DFT results

| Formula | Space group | System | expt. | Functional | Remark | Average volume per atom [Å^3/atom] |
|---|---|---|---|---|---|---|
| MgHgS2 | Cm | -2% biaxial strain in the (001) plane | - | DFT-LDA | - | 23.2 |
| Mn2Fe9Co | P-6m2 | - | - | PET-OMat-S (machine-learned potential) | - | 10.2 |
| SnS2O6 | P-3m1 | - | - | DFT-LDA | - | 14.2 |
| Hg2MgSeTe2 | P3m1 | - | - | PET-MAD-S 1.6 (machine-learned potential) | - | 32.5 |
| In4NAsSb2 | P3m1 | - | - | DFT (PBEsol) | - | 27.8 |
| Co21B6Sn2 | Fm-3m | - | - | DFT (PBEsol) | - | 9.8 |
| NiCo2HfO6 | R3 | - | - | DFT (PBEsol) | - | 9.5 |
| MgCd4S3Se2 | R3m | - | - | r2SCAN meta-GGA | - | 26.2 |
| Li3AgI4 | Pmm2 | - | - | r2SCAN meta-GGA | - | 33.5 |
| LiLa2FeO6 | R-3 | biaxial ε∥ = -1%, (11-20) plane | - | HSE06 hybrid DFT | not the ground state | 11.0 |
| TaNbCo3Al3 | P4mm | -1% biaxial strain in the (001) plane | - | DFT (PBEsol) | - | 13.6 |
| HI | Pnma | - | HI (C2/c): volume 28.91 Å³/atom (diffraction) | DFT-LDA | - | 23.9 |
| La3Pd2Ge2 | Immm | - | - | HSE03+SOC | - | 25.5 |
| Ti3Co4Cu | R-3m | - | - | HSE06 hybrid DFT | - | 12.1 |
| La5PSb4 | I4/mmm | biaxial ε∥ = +2.4%, (001) plane | - | r2SCAN meta-GGA | - | 35.3 |
| OF2 | Pnma | - | - | r²SCAN+D3(BJ) | doubtful | 13.1 |